Simulation summary

ZrSnO4 (space group I-4m2) by DFT-PBEsol (remark: doubtful) -> volume per atom 14 Å3/atom
tetragonal La4Ni3O10 (space group No. 139), +1% uniaxial strain along [001] by DFT-PBEsol -> mean density of states in a window of roughly ±0.4 eV centred on EF 0.235 states/eV per atom, spin polarisation near the Fermi level -4.87 %, ΔE vs. the undeformed cell 0.801 meV/atom, uniaxial stress (+ tensile, − compressive) 1.974 GPa
monoclinic Al3GaN4 (space group No. 8), P3m1 order by DFT-PBEsol -> configurational energy relative to the ordered Pm structure containing 38% unlike pairs 1.111 meV/atom
rhombohedral AlB3GaN5 (space group No. 160), +1.5% biaxial strain in the (11-20) plane, other dimensions held by DFT-PBEsol -> hole conductivity effective mass (directional harmonic mean) 0.922 mₑ, ΔE vs. the undeformed cell 7.274 meV/atom, average in-plane normal stress (+ tensile, − compressive) 9.900 GPa
monoclinic HfO2 (space group No. 14) by WC -> electron effective mass m* 1.25 mₑ
bct Sn (space group I4/mmm), +2.4% biaxial strain in the (110) plane, other dimensions held by PET-OMat-S (machine-learned potential) -> ΔE vs. the undeformed cell 8.588 meV/atom, average in-plane normal stress (+ tensile, − compressive) 2.007 GPa
InTaCl8 (space group P2) by PBE+D3(BJ) -> volume per atom 28 Å3/atom
cubic I6MoRb3 (space group No. 225), at 15 GPa by DFT (LDA) (remark: doubtful: the run may have ended in a false, metastable or unconverged electronic or spin state) -> largest atomic spin magnetic moment 0.000 Bohr magnetons
orthorhombic MoO6W (space group No. 38) by DFT-PBE -> maximum first-shell bond length around oxygen 1.907 Å
Ca2FeI6 (space group Fm-3m) by DFT (LDA) (remark: doubtful: the gap is so narrow that the bands may be crossed or inverted) -> calculated band gap Eg 0.0 eV
cubic Cd4O8SiSn (space group No. 216) by HSE06@PBE -> calculated minimum direct band gap 2.119 eV
SnSi4C5 (space group R3m), +2.4% biaxial strain in the (11-20) plane by GFN1-xTB (tight binding) -> volume per atom 12 Å3/atom
MoReS2Se2 (space group P3m1) by rev-vdW-DF2 -> formation energy -0.5 eV/atom
Sb (space group Pm-3m) by PET-MAD-S 1.6 (machine-learned potential) -> polycrystalline shear modulus in the Voigt-Reuss-Hill approximation 25.73 GPa, modulus of elasticity (Hill average) 66.38 GPa, C11 127.6 GPa, C12 15.17 GPa, C44 14.31 GPa; vs observed: Sb (A7, R-3m): shear modulus = 20.7 GPa; Sb (rhombohedral, R-3m): Young's modulus = 78 GPa
monoclinic ClKO3 (space group No. 11), +2.25% shear strain between [100] and [010] by RPBE -> ΔE vs. the undeformed cell 0.245 meV/atom, stress in shear 0.168 GPa
monoclinic As4BaCu9Mn (space group No. 12) by DFT-PBE -> a-axis lattice constant 23.93 Å, unit-cell parameter b 4.040 Å, unit-cell edge length c 9.932 Å, β angle of the conventional unit cell 94.40 deg
MoReS4, two-dimensional structure by DFT-PBEsol -> formation energy -0.7 eV/atom
rhombohedral CN4Nb4Ti (space group No. 160) by DFT-PBE -> formation energy -1.1 eV/atom
14H-CSi, +1.5% biaxial strain in the (10-10) plane by HSE06@PBE -> calculated band gap Eg 2.5 eV; vs observed: unstrained CSi (hexagonal, P63mc): band gap = 3.26 eV
orthorhombic BiKO6Ti2 (space group No. 25) by DFT (r2SCAN) -> electron effective mass m* 1.26 mₑ
β-AsLiO5V, +0.75% uniaxial strain along [100] by DFT-PBE -> a-axis lattice constant 7.746 Å, unit-cell parameter b 6.521 Å, unit-cell edge length c 7.543 Å, mass density 3.710 g/cm³, average nearest-neighbour interatomic distance 1.742 Å, smallest first-neighbour distance of lithium 2.047 Å; vs observed: AsLiO5V (Pnma): a = 7.592, b = 6.471, c = 7.422 Å (diffraction, on the paper's own axes)
tetragonal BiInN4Sc2 (space group No. 123) by WC -> mean density of states in a window of roughly ±0.2 eV centred on EF 0.129 states/eV per atom
triclinic CoMn2O6Re (space group No. 2) by DFT (r2SCAN) -> net magnetization 0.2 μB/atom
rhombohedral In2Sb2SeTe5 (space group No. 160) by PBE+D3(BJ) -> calculated band gap Eg 0.0 eV
Pb3HfZr2S9 (space group P3m1) by MACE-MPA-0 (machine-learned potential) -> volume per atom 26 Å3/atom
orthorhombic Al3B8Mg (space group No. 47), +1.2% biaxial strain in the (001) plane by PET-MAD-S 1.6 (machine-learned potential) -> ΔE vs. the undeformed cell 3.208 meV/atom, average in-plane normal stress (+ tensile, − compressive) 4.917 GPa
cubic LiTa3 (space group No. 223) by PET-OMat-S (machine-learned potential) (remark: without LO-TO splitting) -> maximum zone-center phonon frequency (no LO-TO splitting) 446 cm^-1
tetragonal CdHgS2 (space group No. 115) by Stillinger-Weber (force field) -> energy difference ΔE with respect to the R3m ordered configuration -0.024 meV/atom
Ag2ZnSnS4 (space group Pmn21) by DFT-PBEsol -> incompressibility 65 GPa
hexagonal NbP (space group No. 187) by PET-OMat-S (machine-learned potential) -> volume per atom 16 Å3/atom
Br4NiSn, two-dimensional structure by WC -> largest atomic spin magnetic moment 1.397 Bohr magnetons
rutile O2Sn (space group No. 136) by DFT (LDA) -> polycrystalline shear modulus in the Voigt-Reuss-Hill approximation 92.52 GPa, modulus of elasticity (Hill average) 241.6 GPa; vs observed: shear modulus = 101.67 GPa (rutile, 298 K, Hill average from single-crystal constants, ultrasonic pulse), Young's modulus = 230 GPa (typical, dense ceramic)